Computed values

| formula | symmetry | theory | volume [Å³/atom] | experiment |
|---|---|---|---|---|
| YTi2VGe | P4/nmm | DFT-PBE | 19 | - |
| vacancy-ordered double perovskite Cs2SnCl6 | Fm-3m | DFT-PBE | 35 | volume = 30.77 Å³/atom (diffraction) |
| Sr2MnWO6 | P21/c | DFT-PBE | 13 | volume = 12.92 Å³/atom (diffraction) |
| NbAs | P-6m2 | r²SCAN+rVV10 | 17 | NbAs (I41md): volume = 17.39 Å³/atom (diffraction) |